{"formula": "BaCoRhAsP", "sg": "C222, orthorhombic", "case": "1 + 1 superlattice", "xc": "OFR2", "remark": "doubtful: it includes the strain energy of another functional's geometry", "formation energy [eV/atom]": -0.83}
{"formula": "Co₂AsTe₂", "case": "2D form", "xc": "r²SCAN+rVV10", "density of states within about 0.2 eV of the Fermi level [states/eV per atom]": 0.445}
{"formula": "Sb₂S₂Te", "case": "2D form, two layers, turned 180°, S over S", "xc": "r²SCAN+rVV10", "binding energy of the two layers [J/m²]": 0.154}
{"formula": "zinc-blende ZnSe", "sg": "F4̄3m, cubic", "xc": "PBEsol+D3(BJ)", "electron effective mass [m_e]": 0.10, "observed": "electron mass = 0.17 m_e (zincblende, 300 K, density-of-states)"}
{"formula": "Ti₄In", "sg": "Immm, orthorhombic", "xc": "r²SCAN", "calculated band gap [eV]": 0.00}
{"formula": "NbVReMoB₄", "sg": "Cm, monoclinic", "case": "1 + 1 superlattice", "xc": "r²SCAN", "density of states within about 0.4 eV of the Fermi level [states/eV per atom]": 0.418}
{"formula": "MnCoFe2Al8", "sg": "P4/mmm", "case": "1 + 1 superlattice", "xc": "GGA-PBEsol", "density of states within about 0.4 eV of the Fermi level [states/eV per atom]": 0.430, "spin polarisation near the Fermi level [%]": -36.29, "shear modulus (Hill average) [GPa]": 98.16, "Young's modulus (Hill average) [GPa]": 242.7, "elastic constant C11 [GPa]": 225.5, "elastic constant C12 [GPa]": 134.7}
{"formula": "GeP", "case": "2D form, two layers, parallel, P over Ge", "xc": "LDA", "electron affinity [eV]": 5.01}
{"formula": "ordered Ta₀.₅Nb₀.₅Fe₂Pt", "sg": "P4/mmm, tetragonal", "case": "1 + 1 superlattice", "xc": "GGA-PBEsol", "volume [Å³/atom]": 13.2}
{"formula": "Zr3Ta3AlIr", "sg": "R32", "case": "2 + 2 superlattice", "xc": "MACE-MPA-0 (machine-learned potential)", "elastic constant C44 [GPa]": 67.71, "Poisson's ratio (Hill average)": 0.341, "longitudinal speed of sound in a polycrystal [km/s]": 4.410, "transverse speed of sound in a polycrystal [km/s]": 2.167, "elastic Debye temperature [K]": 273.0}
{"formula": "ordered Hf₂CrZn₀.₅Cd₀.₅", "sg": "Pmmm, orthorhombic", "case": "2 + 2 superlattice", "xc": "HSE", "density of states within about 0.4 eV of the Fermi level [states/eV per atom]": 0.604}
{"formula": "MnVFeSi", "sg": "Pmm2, orthorhombic", "case": "2 + 2 superlattice", "xc": "rMS-RPBEl", "calculated band gap [eV]": 0.00}
{"formula": "ordered In₀.₅Ga₀.₅VO₄", "sg": "P1̄, triclinic", "case": "2 + 2 superlattice", "xc": "BEEF-vdW", "remark": "doubtful", "electron effective mass [m_e]": 3.81}
{"formula": "HgCN₂", "sg": "R3̄m, rhombohedral", "xc": "LDA", "volume [Å³/atom]": 13.5, "observed": "HgCN2 (P21/c): volume = 15.25 Å³/atom (diffraction)"}
{"formula": "ScTaN₂", "sg": "R3m, rhombohedral", "xc": "TPSS", "density of states within about 0.4 eV of the Fermi level [states/eV per atom]": 0.093}
{"formula": "wurtzite ZnO", "xc": "rigid-ion Morse (force field)", "shear modulus (Hill average) [GPa]": 39.18, "Young's modulus (Hill average) [GPa]": 108.2, "elastic constant C11 [GPa]": 213.2, "elastic constant C12 [GPa]": 140.1, "elastic constant C13 [GPa]": 121.1, "elastic constant C33 [GPa]": 178.0, "observed": "shear modulus = 45 GPa (wurtzite), Young's modulus = 125 GPa (ceramic, approximate, extrapolated to zero porosity, ultrasonic velocity), C11 = 209.7 GPa (zincite, single crystal, 298 K), C12 = 120 GPa (zincite, single crystal, 298 K), C13 = 104 GPa (zincite, single crystal, 298 K), C33 = 211 GPa"}